Calculated properties

According to r²SCAN+rVV10, potassium magnesium hydride (KMgH₃) (Pm-3m, cubic) has a formation energy of -0.38 eV/atom.
At the r²SCAN+rVV10 level, Bi₂SmO₄Br (P4/mmm, tetragonal) shows a formation energy of -2.20 eV/atom.
According to DFT-r2SCAN, Pd₃Ti₄Mg (P4/mmm, tetragonal) has a formation energy of -0.53 eV/atom.
According to DFT-HSE06, dimagnesium tricarbide (Mg₂C₃) (Pnnm, orthorhombic) has a formation energy of 0.16 eV/atom. Experiment gives Mg2C3 (Pnnm) a formation enthalpy of 79.5 kJ/mol (298 K).
According to DFT-r2SCAN, Sr₂Sb₂O₂Se₃ (C2/c, monoclinic) has a formation energy of -1.68 eV/atom.
At the r²SCAN+U level, Ba2HfMoO6 (I4/mmm) shows a formation energy of -3.19 eV/atom.
At the rev-vdW-DF2 level, antimony telluride iodide (SbTeI) (C2/m, monoclinic) shows a formation energy of -0.23 eV/atom. As measured, it has a formation enthalpy of -55.9 kJ/mol (at 298 K, by electromotive force measurements).
At the DFT-r2SCAN level, ReNbB (Cmcm, orthorhombic) shows a formation energy of -0.52 eV/atom.
According to HSE06+D3, silver hexachlororhenate(IV) (Ag₂ReCl₆) (R-3, rhombohedral) has a formation energy of -0.74 eV/atom.
According to DFT-r2SCAN, Cu₂BaAs₄ (I4/mmm, tetragonal) has a formation energy of -0.40 eV/atom.
According to DFT-r2SCAN, L10-ordered AuFe has a formation energy of 0.11 eV/atom.
At the DFT-r2SCAN level, Li3MnH6 (R-3) shows a formation energy of -0.28 eV/atom.
According to DFT-r2SCAN, Ca₃Si₄ (P-3m1, trigonal) has a formation energy of -0.35 eV/atom. As measured, Ca3Si4 (P63/m) has a formation enthalpy of -284.2 kJ/mol (powder, 298 K, Knudsen effusion mass spectrometry and microbalance).
According to DFT-r2SCAN, Fe₄Cs₃S₆ (C2/m, monoclinic) has a formation energy of -0.98 eV/atom.
According to DFT-PBE, Cr₂PtCs₂S₄ (Cmme, orthorhombic) has a formation energy of -0.81 eV/atom.
According to DFT-r2SCAN, AlPtAc (P4/nmm, tetragonal) has a formation energy of -1.03 eV/atom.